First-principles data

[DFT (r2SCAN)] rhombohedral BiSrBaAt [No. 160], Ca_Sr defect, 1 in 7: computed largest energy gap near the Fermi level = 1.333 eV, computed highest occupied to lowest unoccupied eigenvalue gap = 1.333 eV
[hybrid DFT (HSE06)] rhombohedral ordered Cd0.25Hg0.75S0.75Se0.25 [No. 160]: computed largest energy gap near the Fermi level = 0.315 eV, computed highest occupied to lowest unoccupied eigenvalue gap = 0.315 eV
[PBEsol+SOC] Sn2S3Se [C2], Te substituting for S (site 2 of 2), 1 in 18: computed largest energy gap near the Fermi level = 1.409 eV, computed highest occupied to lowest unoccupied eigenvalue gap = 1.409 eV
[hybrid DFT (HSE06)] monoclinic rubidium potassium iron oxide (Rb4K2Fe2O5) [No. 8], Al_Fe defect (site 1 of 2), 1 in 4: computed largest energy gap near the Fermi level = 1.242 eV, computed highest occupied to lowest unoccupied eigenvalue gap = 0.691 eV, total spin moment per cell = 3 Bohr magnetons, largest on-site spin moment = 3.408 Bohr magnetons
[r2SCAN+D3(BJ)-ATM] orthorhombic ordered Sc0.4Ga0.2Al0.4N [No. 44], Al_Sc^0 defect (site 1 of 2), 50-atom cell: computed largest energy gap near the Fermi level = 2.949 eV, computed highest occupied to lowest unoccupied eigenvalue gap = 2.949 eV
[DFT (PBEsol)] tetragonal barium hafnium oxide (Ba2HfO4) [No. 139], Ta_Hf defect, 1 in 5 (remark: doubtful: the moment doesn't fit the electron count, so bands are partly filled on this k-mesh): computed largest energy gap near the Fermi level = 3.017 eV, computed highest occupied to lowest unoccupied eigenvalue gap = 0.000 eV
[hybrid DFT (HSE06)] lithium niobate-type TiMgO3, vanadium substitutional on Ti, 1 in 8 (remark: doubtful): computed largest energy gap near the Fermi level = 2.569 eV; vs experimental value: undoped TiMgO3 (R-3): band gap = 3.7 eV (298 K)
[HISS] orthorhombic ordered Rb0.6Li0.4I [No. 71], Cl_I defect (4-fold site), 1 in 25: computed largest energy gap near the Fermi level = 4.893 eV, computed highest occupied to lowest unoccupied eigenvalue gap = 4.893 eV
[DFT (r2SCAN)] ZnInAsSe [R3m]: computed largest energy gap near the Fermi level = 0.615 eV, computed highest occupied to lowest unoccupied eigenvalue gap = 0.615 eV
[PBE0] CuTa2O6 [Imm2] (remark: doubtful): computed largest energy gap near the Fermi level = 3.950 eV; vs experimental value: CuTa2O6 (phase not stated): band gap = 2.4 eV
[sX-LDA] tetragonal silver mercury aluminum telluride (AgHg2AlTe4) [No. 121], Ga_Hg defect, 1 in 8: computed largest energy gap near the Fermi level = 0.494 eV, largest on-site spin moment = 0.081 Bohr magnetons
[HSE12] orthorhombic GaIn2BAs4 [No. 25], N_As defect (next to 2 B), 1 in 16: computed largest energy gap near the Fermi level = 0.733 eV
[hybrid DFT (HSE06)] orthorhombic cesium lanthanum cadmium telluride (CsLaCdTe3) [No. 63], La_Cd^0 defect, 36-atom cell: computed largest energy gap near the Fermi level = 1.709 eV, computed highest occupied to lowest unoccupied eigenvalue gap = 0.728 eV, total spin moment per cell = 1 Bohr magnetons, largest on-site spin moment = 0.252 Bohr magnetons
[hybrid DFT (HSE06)] orthorhombic magnesium boride (MgB4) [No. 62], Li_B defect (5-fold site), 1 in 32: computed largest energy gap near the Fermi level = 0.232 eV, computed highest occupied to lowest unoccupied eigenvalue gap = 0.000 eV
[hybrid DFT (HSE06)] Cd6SSe2Te3 [Pmm2]: computed largest energy gap near the Fermi level = 1.307 eV, computed highest occupied to lowest unoccupied eigenvalue gap = 1.307 eV
[PBE0] alpha-Y2Si2O7 [P-1], neutral O vacancy (site 4 of 14), 44-atom cell: computed largest energy gap near the Fermi level = 4.775 eV, computed highest occupied to lowest unoccupied eigenvalue gap = 4.775 eV
[HSE06+D3(BJ)] beta-V2O5 [P21/m], Sc substituting for V (4-fold site), 1 in 8 (remark: doubtful): computed largest energy gap near the Fermi level = 1.447 eV; vs experimental value: undoped V2O5 (layered bulk V2O5, Pmmn): optical gap = 2.35 eV (optical measurement from earlier literature)
[hybrid DFT (HSE06)] orthorhombic ordered In0.5Al0.5As0.75Sb0.25 [No. 38], Zn_Al defect, 12.5% Zn: computed largest energy gap near the Fermi level = 0.345 eV, computed highest occupied to lowest unoccupied eigenvalue gap = 0.000 eV
[r2SCAN+rVV10] Tl2ReCl6 [Fm-3m], Pb substituting for Tl, 1 in 8 (remark: not the ground state; doubtful: the cell's symmetry or starting geometry may have kept it from a lower structure): computed largest energy gap near the Fermi level = 1.274 eV, computed highest occupied to lowest unoccupied eigenvalue gap = 0.000 eV
[hybrid DFT (HSE06)] Cd6HgSeTe6 [R3m]: computed largest energy gap near the Fermi level = 0.876 eV, computed highest occupied to lowest unoccupied eigenvalue gap = 0.876 eV
[hybrid DFT (HSE06)] rhombohedral ordered CdSn0.5Si0.5O3 [No. 146], Sb_Sn defect, 1 in 4: computed largest energy gap near the Fermi level = 2.926 eV, computed highest occupied to lowest unoccupied eigenvalue gap = 0.000 eV
[MN12-SX] monoclinic HgAg2SiSe2Te2 [No. 5]: computed largest energy gap near the Fermi level = 0.906 eV, computed highest occupied to lowest unoccupied eigenvalue gap = 0.906 eV
[hybrid DFT (HSE06)] AgZn2AlTe4 [I-42m], In substituting for Al, 1 in 4: computed largest energy gap near the Fermi level = 1.877 eV, computed highest occupied to lowest unoccupied eigenvalue gap = 1.877 eV
[B3PW91] triclinic Al5B20CN24 [No. 1]: computed largest energy gap near the Fermi level = 2.912 eV, computed highest occupied to lowest unoccupied eigenvalue gap = 1.853 eV, largest on-site spin moment = 0.324 Bohr magnetons